isotropic Eliashberg theory in r2SCAN predicts that Mo₂GaC MAX phase has a Tc obtained from the isotropic Eliashberg equations with the r²SCAN functional of 9.8 K. Experiment gives it a superconducting temperature of 4 K (roughly).